Simulation summary

crystal  symmetry  case  functional  remark  result  observed
trigonal BaSi2  P-3m1  -  LDA  -  mean atomic volume 24.0 A^3/atom  volume = 25.20 Å³/atom (diffraction)
Sr2Zn2BiSbF2  No. 99  -  GGA-PBEsol  -  formation energy -1.73 eV atom⁻¹  -
TaW2Nb  No. 71  -  r²SCAN  -  mean atomic volume 16.8 A^3/atom  -
ZnZrTa  No. 67  with the lattice vectors of MgZrTa  TM  -  mean density of states in a window of roughly ±0.2 eV centred on E_F 1.086 states/eV per atom  -
SnO2  Pbca  +1% biaxial strain in the (001) plane  GGA-PBEsol  without LO-TO splitting  highest phonon wavenumber at q = 0 (without LO–TO splitting) 691 cm⁻¹  unstrained SnO2 (rutile, P42/mnm): highest zone-centre phonon = 776 cm⁻¹ (single crystal, B2g, Raman)
Sc2In2AlN5  No. 166  -  PBE0  -  calculated smallest direct gap 3.684 eV  -
ZrCo2P2  No. 164  -  HSE  -  lowest zone-center optical phonon frequency (negative if imaginary) 182.1 cm⁻¹  -
Be4Si3CN8  No. 5  uniaxial [001] strain of -3.6%  r2SCAN+D3(BJ)  -  strain energy 18.02 meV atom⁻¹; stress along the uniaxial loading direction (positive for tension) -20.56 GPa  -
Sc3GaInN5  No. 44  -  r²SCAN  -  a-axis length 3.163 Å; cell parameter along the b axis 4.525 Å; unit-cell edge length c 15.77 Å; density 5.732 g/cc; average nearest-neighbour interatomic distance 2.202 Å  -
NbHf3C4  No. 47  -  r²SCAN  -  formation energy -1.04 eV atom⁻¹  -
Sr2ZnO3  No. 44  -  GGA-PBEsol  without LO-TO splitting  highest phonon wavenumber at q = 0 (without LO–TO splitting) 522 cm⁻¹  -
tungsten ditelluride (WTe2)  No. 160  -  rVV10  -  lowest zone-center optical phonon frequency (negative if imaginary) 116.2 cm⁻¹; isotropic average of the lattice thermal conductivity tensor at room temperature 14.17 W/(m·K); phonon thermal conductivity κ_ph in the plane normal to c at room temperature 20.26 W/(m·K); average lattice thermal conductivity of the isotopically pure crystal at room temperature 14.54 W/(m·K)  -
MgAg2Al2  C2/m  +3.6% biaxial strain in the (001) plane, other dimensions held  HSE  -  mean density of states in a window of roughly ±0.2 eV centred on E_F 0.201 states/eV per atom; mean biaxial stress (tension positive) 6.083 GPa  -
chalcopyrite CdSnSb2  -  -2.4% biaxial strain parallel to (100)  GGA-PBEsol  without LO-TO splitting  highest phonon wavenumber at q = 0 (without LO–TO splitting) 183 cm⁻¹  -
GePtO4  No. 65  -  WC  doubtful: it includes the strain energy of another functional's geometry  formation energy -1.11 eV atom⁻¹  -
PoAlGaTe4  No. 82  -  HSE  -  calculated smallest direct gap 2.207 eV  -
K3NaH2O2Cl2  No. 6  -  GGA-PBEsol  -  mean atomic volume 19.4 A^3/atom  -
La3NiAl5  No. 189  -  LDA  -  mean density of states in a window of roughly ±0.2 eV centred on E_F 0.706 states/eV per atom  -
In2Ga3BP6  No. 25  -  r²SCAN  -  mean atomic volume 20.4 A^3/atom  -
Ni8Al3B  No. 89  -  HSE  -  mean atomic volume 11.1 A^3/atom  -
rock-salt TiN  Fm-3m  +2.4% biaxial strain in the (111) plane  GGA-PBEsol  -  electrical resistivity at 300 K 16.8 uOhm cm  unstrained TiN (face-centred cubic, Fm-3m): resistivity = 25 μΩ cm (298 K)
CuBiOTe  No. 129  uniaxial [100] strain of -0.75%  HSE  -  calculated smallest direct gap 0.771 eV; strain energy 0.376 meV atom⁻¹; stress along the uniaxial loading direction (positive for tension) -0.826 GPa  -
Ba4H4At3I  No. 107  -  SCAN+rVV10  -  mean atomic volume 29.6 A^3/atom  -
FrCsIn2S4  No. 5  -  r²SCAN  -  hole conductivity effective mass (directional harmonic mean) 1.575 m_0; frequency of the highest optical mode at Γ in the computed cell 342.8 cm⁻¹; energy of mixing ΔE_mix (reference states: FrInS2 and CsInS2, both in space group C2/c) 0.835 meV atom⁻¹  -